Simulation summary

C2H8ClN5O (P-1), pressurized to 6 GPa
functional: r2SCAN+D3(BJ)
remark: doubtful: the cell isn't fully relaxed
volume: 7.7 Å³/atom
experimental value: C2H8ClN5O (P-1) at ambient pressure: volume 9.67 Å³/atom (120 K, diffraction)

TiCu2Ga5 (I4/mmm)
functional: GGA-PBEsol
volume: 14.3 Å³/atom

RuZrVN2 (R3m)
functional: PET-OMat-S (machine-learned potential)
volume: 11.8 Å³/atom

Ag3CuS2 (I4_1/a), (001) in-plane biaxial strain of +0.8%
functional: GGA-PBEsol
volume: 18.2 Å³/atom
experimental value: unstrained Ag3CuS2 (I41/amd): volume 18.41 Å³/atom (diffraction)

CH4N2S (P2_1/c), pressurized to 4 GPa
functional: PET-MAD-S 1.6+D3(BJ) (machine-learned potential)
volume: 9.6 Å³/atom
experimental value: CH4N2S (P21/c) at ambient pressure: volume 11.88 Å³/atom (diffraction)

SnAu (Pm-3m)
functional: HSE12
volume: 21.7 Å³/atom
experimental value: SnAu (P63/mmc): volume 22.35 Å³/atom (diffraction)

ordered GeSe0.75Te0.25 (Pm), -1.6% [010] uniaxial strain
functional: optPBE-vdW
volume: 26.6 Å³/atom

ordered Hg0.25Cd0.75Te (R3m)
functional: HSE
volume: 35.3 Å³/atom

ZnCrF6 (R-3)
functional: HSE
volume: 12.9 Å³/atom

Zr3Ni4Ge4 (Immm), -1.2% biaxial strain in the (001) plane
functional: GGA-PBEsol
volume: 14.5 Å³/atom

NaSeO2F (P21/m)
functional: SevenNet-0 (machine-learned potential)
volume: 16.1 Å³/atom

C10H22 (P-1), at 0.5 GPa
functional: HSE06+D3
volume: 7.1 Å³/atom
experimental value: C10H22 (P-1) at ambient pressure: volume 7.93 Å³/atom (150 K, diffraction)

AgInTe2 (Pmc2_1)
functional: r²SCAN
volume: 34.0 Å³/atom
experimental value: AgInTe2 (I-42d): volume 33.02 Å³/atom (diffraction)

MgGeZnSe3 (P3m1), pressurized to 0.5 GPa
functional: GGA-PBEsol
volume: 20.0 Å³/atom

In2AlP3 (C2/m), (001) in-plane biaxial strain of +2.25%
functional: PET-OMAD-S (machine-learned potential)
volume: 19.7 Å³/atom

Cd4SnS5 (R-3m)
functional: GGA-PBEsol
volume: 20.5 Å³/atom